- ZrMoAl (Amm2, orthorhombic): r2SCAN meta-GGA ρ(300 K) for 8 nm × 8 nm wire (r2SCAN, SOC-corrected where applicable) 126.0 μΩ cm, electron Drude lifetime τ_D at T = 300 K from r2SCAN, with spin–orbit correction if any 8.1 fs, electrical resistivity due to phonon scattering at 77 K in the Ziman approximation, using r2SCAN with any correction for spin-orbit interaction 16.29 μΩ cm, r²SCAN intraband plasma frequency with spin-orbit coupling correction, if any 2.31 eV, relative temperature coefficient of the electron-phonon resistivity, d(ln ρ)/dT, at 300 K 0.368 % per K, maximum-to-minimum directional resistivity ratio from r2SCAN with any spin-orbit coupling correction 1.22
- Ta2PtBe2 (P4/mbm, tetragonal): the Boltzmann equation for a metal (r²SCAN, scaled by Ziman's formula, with PBEsol's spin-orbit correction) electrical resistivity due to phonon scattering at 77 K in the Ziman approximation, using r2SCAN with any correction for spin-orbit interaction 7.74 μΩ cm
- beta-Al2TiO5: HSE06 hybrid DFT calculated E_g^dir 5.01 eV
- Y2SnTe (R-3m): r2SCAN meta-GGA D_calc 5.81 g/cm3, energy relative to competing phases 10 meV/atom, cohesive energy (E_coh) 4.71 eV per atom, density of states at the Fermi level 0.15 per eV per atom
- Ac3AlS6 (Cmc21, orthorhombic): r²SCAN+rVV10 E_form -2.26 eV per atom
- VOCl (Pmmn, orthorhombic): r²SCAN+U+rVV10 modulus of elasticity in shear 29 GPa, Young's modulus of elasticity 72 GPa
- ordered CdTe0.2S0.8 (I-4, tetragonal): HSE06 hybrid DFT calculated E_g^dir 1.87 eV, D_calc 5.00 g/cm3, energy relative to competing phases 20 meV/atom; vs expt.: CdTe0.2S0.8 (alloy, wurtzite, P63mc): optical gap = 2.0 eV (film, direct allowed transition, optical transmission)
- Re3N (P-6m2, hexagonal), gap: HSE06, wavelength: 365, period: 100, width: 30, height: 200: r²SCAN+rVV10, with independent particles film refractive index at 365 nm 4.40, film k at 365 nm 2.67
- BaBiO2(NO3) (Cm): r²SCANh average volume per atom 16.5 Å3/atom
- Mg5Ga2 (Ibam, orthorhombic), wavelength: 633, thickness: 10: r2SCAN meta-GGA volume-normalized absorption cross-section of a small spherical particle in water, averaged over λ = 400–700 nm 7.2 μm² per μm³, volume-normalized absorption cross-section of a small spherical particle in water, averaged over λ = 700–1350 nm 2.7 μm² per μm³, average interband ε_2 from 800 to 2500 nm 32.3
- Ba3AlAs3 (Cmce): r²SCAN+rVV10 modulus of elasticity in shear 20 GPa, Young's modulus of elasticity 52 GPa
- Sn6Te5 (131) (C2/m, monoclinic): r²SCAN+rVV10 surface energy σ 0.30 J m⁻²
- NaInCl4 (P2/c), carriers: electrons: PBEsol, with HSE06's band energies μ_e (best axis, full e–ph matrix elements) 25 cm²/(V s), electron mobility weighted by the density-of-states effective mass to the power 3/2 9 cm²/(V s), electron transport lifetime τ_tr 7 fs, thermopower magnitude at an electron density of 10¹⁸ cm⁻³ from the same model 380 uV/K, acoustic phonon contribution to electron resistivity (to the nearest 5%) 0.00 %, electron density-of-states effective mass (HSE06) 0.52 mₑ
- AgGeSiP3 (Cm, monoclinic): r²SCAN+rVV10 compression modulus 89 GPa
- clinopyroxene MgGeO3 (C2/c): r²SCAN, at 300 K with vibrations vibrationally corrected r²SCAN volume at 300 K 11.01 Å3/atom; vs expt.: volume = 10.88 Å³/atom (293 K, diffraction)
- Na3LiWO5 (P-1), (011) surface: r2SCAN meta-GGA surface energy σ 0.62 J m⁻²